Crystal	Symmetry	Method	Result	experiment
YSe (yttrium monoselenide)	P-6m2	r²SCAN	V/N 25 Å³/atom	YSe (Fm-3m): volume = 23.76 Å³/atom (diffraction)
LiTaMoO6	P21/c	LDA	ρ_calc 6.74 g cm⁻³	-
Ca2VN3	C2/c	HSE06	calculated smallest direct gap 2.83 eV	-
Tc3Ru	Pm-3m	r²SCAN	V/N 14 Å³/atom	-